Formula & Space group & Case & Theory & Remark & Calculated band gap [eV] & measured \\
\hline
Sr2PdHgO4 & P4/mmm & - & GGA-PBEsol & - & 0.00 & - \\
W2Mo2STe7 & Pm & -1% [100] uniaxial strain & GGA-PBE & - & 0.68 & - \\
ordered Ge0.25Si0.75 & P3m1 & +3% (0001) biaxial strain, out-of-plane dimension fixed & GW (G0W0 from PBE) & - & 0.70 & - \\
Nb2Mo2S5Se3 & - & free-standing 2D crystal, +1% in-plane biaxial strain & GFN1-xTB (tight binding) & - & 0.00 & - \\
NaCdSb & Pnma & +1.6% biaxial strain in the (001) plane & r²SCAN & - & 0.51 & - \\
Y2InGaO6 & P-6m2 & -2% [1-100] uniaxial strain & HSE06@PBE & - & 3.81 & - \\
BAlN2 & P-4m2 & biaxially strained by -1% in the (001) plane & GW (G0W0 from PBEsol) & - & 4.60 & - \\
beta-gallium monosulfide & - & biaxially strained by -0.75% in the (0001) plane & HSE06@PBE & - & 2.32 & unstrained GaS (layered hexagonal, P63/mmc): band gap 2.52 eV (photoconductivity spectroscopy) \\
HgZnSTe & Pmm2 & biaxially strained by +1.6% in the (001) plane & GGA-PBE & - & 0.00 & - \\
cubic SrNbO3 & - & -3% [001] uniaxial strain, lateral dimensions fixed & GGA-PBE & - & 0.00 & - \\
RbHgF3 & Pm-3m & +1% biaxial strain in the (001) plane & HSE06@PBE & - & 2.46 & - \\
FeCuZn4 & P6/mmm & - & PW91 & - & 0.00 & - \\
Sn2SSe & P4/mmm & - & r²SCAN & - & 0.00 & - \\
boron nitride & P6_3/mmc & NiAs-type starting geometry & GW (G0W0 from PBEsol) & - & 2.09 & BN (hexagonal, P63/mmc): band gap 6.4 eV (approximate) \\
spinel cadmium thiochromite & Fd-3m & - & r²SCAN & - & 1.32 & optical gap 1.57 eV (optical absorption edge at room temperature) \\
TiTaNbN3 & C2 & - & SCAN & - & 0.00 & - \\
aluminium antimonide & - & - & SCAN & - & 1.39 & band gap 1.62 eV (300 K) \\
CdZrSb2 & R3m & - & revPBE & - & 0.00 & - \\
hexagonal nickel monoselenide & P6_3/mmc & at 3 GPa & r²SCAN & - & 0.00 & - \\
Ga4Sb3As & P-43m & +2% uniaxial strain along [001] & r²SCAN & doubtful: so small a gap may close between the k-points & 0.05 & unstrained GaAs0.25Sb0.75 (alloy, F-43m): band gap 0.68 eV (polycrystal, 300 K, optical) \\
ordered Ga0.75Al0.25N & P3m1 & at 5 GPa & HSE06@PBE & - & 3.87 & Ga0.75Al0.25N (alloy, amorphous): optical gap 4.1 eV (film, from transmission cutoff near 300 nm, UV-visible transmission) \\
red copper oxide & R-3m & - & GW (G0W0 from PBE) & - & 2.16 & Cu2O (Pn-3m): band gap 2.17 eV (0 K, direct) \\
calcite-type indium(III) borate & R-3c & biaxially strained by -0.5% in the (0001) plane & HSE06@PBE & - & 4.70 & unstrained InBO3 (calcite type, R-3c): band gap 5.3 eV (powder) \\
TiGeO4 & Cmmm & +1.6% (001) biaxial strain, out-of-plane dimension fixed & GW (G0W0 from PBE) & - & 2.70 & - \\